Simulation summary

| Crystal | Space group | System | Method | Remark | Result | lab value |
|---|---|---|---|---|---|---|
| Ca2SiS4 | Pnma | site: Ca2 | an estimate of Eu²⁺'s light (r²SCAN+U ΔSCF and a learned potential's force constants) | - | estimated Stokes shift of Eu²⁺ 0.27 eV; estimated width of Eu²⁺'s emission band at 300 K 208 meV | - |
| H–Si₂Ge₂Si₂–CH3 (ε = −3%, p_s = 1.65×10¹³ cm⁻²) | - | - | VASP (PBE, rigid bands) | - | Stark shift of the gap -51 meV | - |
| Li₄Ba₃As₄ | Immm | - | HSE06 | - | calculated least direct gap 0.65 eV | - |
| Cs₂AgBiCl₆ double perovskite | Fm-3m | - | vdW-DF3-opt2 | - | volume 30.9 Å³/atom | volume 31.43 Å³/atom (293 K, diffraction) |
| LaThN2 | I41/amd | (105) surface | r2SCAN | - | surface energy 1.15 J/m2 | - |
| IrAs | P63/mmc | - | PBE | - | density 13.11 g/cm³; cohesive energy 5.25 eV/atom; states at Fermi level 0.57 per eV per atom | - |
| Zr₂AlSi | Amm2 | He interstitial | r2SCAN | - | binding energy of one added He atom -2.64 eV; volume that one added He atom takes up 3.9 Å³; change of the cell's net moment with one He atom added 0.00 μB | - |
| Sr₂AlH₄I₃ | P2₁ | - | PBEsol ΔSCF | - | Stokes shift of Ce³⁺ 0.45 eV; depth of Ce³⁺'s 5d level below the conduction band 1.70 eV | - |
| PrAlSi | I41md | - | r2SCAN | - | density 4.92 g/cm³; energy above competing phases -66 meV/atom; states at Fermi level 0.06 per eV per atom | - |
| Nb5Si3 | I4/mcm | - | r2SCAN | - | energy of formation -0.74 eV/atom | formation enthalpy -486 kJ/mol, or -0.629 eV/atom (298 K) |
| NdNiRuP2 | P4/nmm | (001) surface | RPBE | - | adsorption energy of C by RPBE 2.39 eV; adsorption energy of O by RPBE -1.45 eV; adsorption energy of C less that of O by RPBE 3.83 eV | - |
| K2NaLu3O6 | C2/m | - | r2SCAN | - | density 6.78 g/cm³; energy above competing phases 25 meV/atom; cohesive energy 5.71 eV/atom | - |
| chalcopyrite LiGaSe₂ | - | - | HSE06+D3 | - | net moment 0.00 μB/atom | - |
| GaSb with 40% AlSb, doped with 10^17.3 cm⁻³ Be, grown at 400 °C with anion share 0.65 and 10^−3 bar of hydrogen, annealed at 350 °C | - | - | HSE (33% exact exchange) defect energies in mass action | in holes, at the solubility limit | log10 of the doping limit per cm³ 18.88 | - |
| K₂Bi₃F₁₁ | Cm | - | r2SCAN | - | energy of formation -2.70 eV/atom | - |
| SbO(AsO4) | C2/c | - | r²SCAN+rVV10 | - | Fröhlich coupling α of the electrons 1.72; binding of the electrons' large polaron 113.7 meV; mass of the electrons' large polaron 0.601 mₑ; static permittivity behind the polarons 8.0; mean energy of the longitudinal polar phonons 65 meV | - |